Calculated properties

DFT (PBEsol) gives K<sub>2</sub>CdZrO<sub>4</sub> (space group I-4) (with the lattice vectors of K<sub>2</sub>CdTiO<sub>4</sub>) a minimum optical phonon frequency ω<sub>min</sub> at the Γ point (imaginary modes negative) of 102.8 cm-1, an orientationally averaged electronic relative permittivity ε<sub>r</sub>,∞ of 3.356, a direction-averaged n(0) of 1.832 and a signed birefringence (n<sub>ε</sub> − n<sub>ω</sub>) of -0.031.
SCAN+rVV10 gives CsKO<sub>2</sub> (space group C2/c) an atomic volume of 22.3 Å3/atom.
SG4 predicts that BiNbO4 (space group C2/c) has an orientationally averaged electronic relative permittivity ε<sub>r</sub>,∞ of 6.759 and a direction-averaged n(0) of 2.600.
CHGNet 0.3.0 (machine-learned potential) predicts that trigonal magnesium europium arsenide (Mg₂EuAs₂) (space group No. 164) (ε_biax = -0.5% in the (0001) plane) (remark: without LO-TO splitting) has a top zone-centre optical mode of 230 cm-1.
DFT (PBEsol) gives TaMo3 (space group Cmcm) an atomic volume of 15.8 Å3/atom.
LAK predicts that In5AlN3P3 (space group P3m1) has a theoretical E<sub>g</sub> of 0.00 eV.
HSE03 predicts that MgNi<sub>2</sub>In (space group P4/mmm) has a theoretical E<sub>g</sub> of 0.00 eV.
PET-OMAD-S (machine-learned potential) predicts that AuAg<sub>2</sub>In (space group I4/mmm) has a minimum optical phonon frequency ω<sub>min</sub> at the Γ point (imaginary modes negative) of 77.34 cm-1.
DFT (LDA) gives LiScAuAl (space group F-43m) an effective mass of electrons of 0.90 m_e.
AM05 predicts that Si2C (space group I-4m2) has a N(E) within ~0.2 eV of E<sub>F</sub> of 0.172 states/eV per atom.
MS-B86bl gives Al<sub>2</sub>PSb (space group R3m) an atomic volume of 25.2 Å3/atom.
DFT (PBEsol) gives Ti<sub>2</sub>ZrVGe<sub>2</sub> (space group P-4m2) an atomic volume of 16.3 Å3/atom.
MS2 predicts that Au<sub>3</sub>Cu (space group Pm-3m) (sheared by +1.2% between the [110] and [001] axes) has an energy difference ΔE with respect to the unstrained lattice of 0.046 meV per atom and a shear stress of 0.331 GPa.
DFT (PBEsol) predicts that CaSnO<sub>3</sub> (space group R-3) (under uniaxial strain of -3% in the [11-20] direction) has a minimum optical phonon frequency ω<sub>min</sub> at the Γ point (imaginary modes negative) of 150.9 cm-1.
hybrid DFT (HSE06) predicts that GaScIn2N4 (space group Cm) has a theoretical direct gap E<sub>g</sub>,dir of 2.727 eV.
DFT (r2SCAN) predicts that CoNiW<sub>2</sub>Sb<sub>4</sub> (space group P-3m1) has a minimum optical phonon frequency ω<sub>min</sub> at the Γ point (imaginary modes negative) of 79.32 cm-1.
DFT (PBEsol) predicts that RbLiZnF<sub>6</sub> (space group P312) has a minimum optical phonon frequency ω<sub>min</sub> at the Γ point (imaginary modes negative) of 62.42 cm-1.
DFT (r2SCAN) gives Sn<sub>2</sub>SeS<sub>3</sub> (space group R-3m) an atomic volume of 24.6 Å3/atom.
MACE-MPA-0 (machine-learned potential) gives CaNbO3 (space group Imma) an atomic volume of 12.7 Å3/atom.
mBEEF predicts that α-AgGaO<sub>2</sub> (remark: doubtful: it includes the strain energy of another functional's geometry) has a formation energy from the elements of -1.42 eV atom⁻¹.
DFT (PBEsol) gives CaAg<sub>2</sub>SiSe<sub>4</sub> (space group I-42m) a N(E) within ~0.2 eV of E<sub>F</sub> of 0.024 states/eV per atom.
rigid-ion Morse (force field) gives karrooite (MgTi<sub>2</sub>O<sub>5</sub>) (remark: without LO-TO splitting) a top zone-centre optical mode of 857 cm-1. Measurements on MgTi2O5 (Cmcm) find a highest zone-centre phonon of 784 cm⁻¹ (at room temperature, by Raman spectroscopy, on a powder).
MACE-MPA-0 (machine-learned potential) gives YZrP (space group Fmmm) an atomic volume of 20.6 Å3/atom.
hybrid DFT (HSE06) gives Sr<sub>6</sub>Bi<sub>3</sub>IBr<sub>2</sub> (space group C2/m) (under biaxial strain of +1.5% in the (001) plane) an atomic volume of 40.1 Å3/atom.
AM05 gives CsRbV<sub>2</sub>N<sub>4</sub> (space group F-43m) (under uniaxial strain of -1% in the [110] direction) an atomic volume of 17.8 Å3/atom.
DFT (LDA) predicts that TaNi3 (space group Fmmm) has an atomic volume of 11.6 Å3/atom. In the lab, TaNi3 (Pmmn) shows a volume of 12.34 Å³/atom (diffraction).
DFT (PBEsol) predicts that Y<sub>4</sub>AuZn<sub>2</sub>Al (space group R-3m) has a N(E) within ~0.2 eV of E<sub>F</sub> of 0.726 states/eV per atom, a Hill shear modulus of 35.52 GPa, a modulus of elasticity (Hill average) of 91.90 GPa, a single-crystal elastic constant C11 of 129.0 GPa, a single-crystal elastic constant C12 of 49.97 GPa and a single-crystal elastic constant C13 of 42.22 GPa.
HISS predicts that AgCuAsO<sub>4</sub> (space group I-4) (sheared by +3% between the [100] and [001] axes) has a magnetic moment of 0.14 μB per atom.
DFT (PBEsol) predicts that cesium lithium fluoride (CsLi₂F₃) (space group Immm) (cell parameters taken from RbLi₂F₃) (remark: without LO-TO splitting) has a top zone-centre optical mode of 452 cm-1.
GFN1-xTB (tight binding) gives SiC (space group Imm2) (at 16 GPa) (remark: without LO-TO splitting) a top zone-centre optical mode of 931 cm-1. As measured, SiC (3C (zinc blende), F-43m) at ambient pressure has a highest zone-centre phonon of 797.5 cm⁻¹ (292 K, FTIR reflectance).
MACE-MPA-0 (machine-learned potential) gives Sr<sub>3</sub>Zn<sub>2</sub>P<sub>4</sub> (space group C2/m) a formation energy from the elements of -0.86 eV atom⁻¹.
r2SCAN+rVV10 predicts that Na2MnSnS4 (space group I-4) (+2% biaxial strain in the (001) plane) (remark: doubtful: it relaxed to a cell whose proportions differ from the given one's by over 8%) has a magnetic moment of 0.00 μB per atom.